When CrN5Ti3Zr (I4mm) (-0.8% equibiaxial strain in (001)) is calculated with r²SCAN+rVV10, the magnetization M is 0.24 Bohr magnetons per atom. We ran PBEsol on AuSb2Sn2 (P-3m1) (pressurized to 2 GPa) and found that its DOS near EF (about ±0.2 eV) is 0.478 states/eV per atom. We ran PBE+D3(BJ) on MoNbS4 (P-3m1) (-1.6% equibiaxial strain in (0001)) and found that its computed band-gap energy is 0.00 eV. When Au2Cl3 (R-3c) is calculated with SevenNet-l3i5 (machine-learned potential), the lowest ω_opt(Γ) (< 0 if imaginary) is -116.6 cm⁻¹. When CHfN2Ti2 (P3m1) is calculated with TPSS, the DOS near EF (about ±0.2 eV) is 0.368 states/eV per atom. Experimentally, Ir (Fm-3m) has a volume of 14.15 Å³/atom (diffraction). When hcp Ir (P63/mmc) is calculated with PBE, the volume per atom is 14.6 Å³/atom. Experimentally, unstrained GaP (sphalerite, F-43m) has a band gap of 2.24 eV (298 K). We ran B3PW91 on GaP (F-43m) (in the InP lattice) and found that its computed band-gap energy is 0.69 eV. We ran SevenNet-l3i5 (machine-learned potential) on MgZnO2 (Pmn21) (+0.5% biaxial strain in the (001) plane) and found that its ΔE vs. the undeformed cell is 0.267 meV/atom and its half-trace of the in-plane stress tensor (compression negative) is 0.666 GPa. Experiment gives unstrained O9Te2V2 (Fdd2) a volume of 13.21 Å³/atom (diffraction). We ran PET-MAD-S 1.6 (machine-learned potential) on O9Te2V2 (Fdd2) (-1% equibiaxial strain in (001)) and found that its volume per atom is 13.1 Å³/atom. We ran PBEsol on Br2INaO2 (Cmcm) and found that its ΔEf is -0.74 eV atom⁻¹. When ordered Hf0.25Zr0.75Si (Pm) (strained +1.2% in shear between [100] and [010]) is calculated with vdW-DF-cx, the DOS near EF (about ±0.2 eV) is 0.254 states/eV per atom, the ΔE vs. the undeformed cell is 0.636 meV/atom and the shear component of the stress tensor is 0.976 GPa. When ordered Sn0.5Ge2.5Pb2 (I-4m2) is calculated with PBEsol, the DOS near EF (about ±0.2 eV) is 0.166 states/eV per atom.